Calculated properties

DFT-PBE predicts that Cu₂NiTi₃S₈ (R-3m) has a theoretical band gap of 0.00 eV.
DFT-PBEsol gives hexagonal Mg2Ni (P6222) (+1.5% biaxial strain in the (10-10) plane, other dimensions held) a theoretical band gap of 0.00 eV.
GW (G0W0@LDA) predicts that wurtzite BeTe (P63mc) (-2.4% biaxial strain in the (0001) plane) has a theoretical band gap of 2.85 eV. Measurements on unstrained BeTe (zincblende, F-43m) find a band gap of 2.7 eV.
HSE06+D3(BJ)-ATM gives ordered ZnS₀.₆Se₀.₄ (Cm) a theoretical band gap of 2.92 eV.
DFT-PBE gives Pt2HfSi (P21/m) a theoretical band gap of 0.00 eV.
PBE+D3(BJ)+SOC predicts that Al₄P₂AsSb (Pmm2) (+1% uniaxial strain along [100]) has a theoretical band gap of 0.69 eV.
DFT-PBEsol gives ReMoO6 (P4/nmm) (-4.5% biaxial strain in the (001) plane) a theoretical band gap of 0.00 eV.
DFT-HSE06 gives TaNbS₅ (Pm) a theoretical band gap of 0.00 eV.
HSE06@PBE predicts that NaAgLi₂H₈N₄ (C2) has a theoretical band gap of 3.50 eV.
HSEsol gives an isolated sheet of PtS₂ (on the lattice of PtSe2) a theoretical band gap of 2.10 eV.
HSE06@PBE gives MgZnSn₂O₆ (R3) (+3.6% biaxial strain in the (0001) plane) a theoretical band gap of 3.22 eV.
DFT-r2SCAN predicts that PtAuIn₂Ge₂ (R-3m) has a theoretical band gap of 0.00 eV.
DFT-PBE predicts that Ni₄MnAg₃ (I4/mmm) has a theoretical band gap of 0.00 eV.
GW (G0W0@PBE) gives Ga₂AlP₃ (I-4m2) a theoretical band gap of 2.20 eV.
DFT-PBE predicts that W₅Mo (Cmmm) (-3% uniaxial strain along [100]) has a theoretical band gap of 0.00 eV.
GW (G0W0@PBEsol) gives ZnTe (F-43m) a theoretical band gap of 1.91 eV. In experiments on it, the band gap is 2.25 eV (sphalerite, at Γ).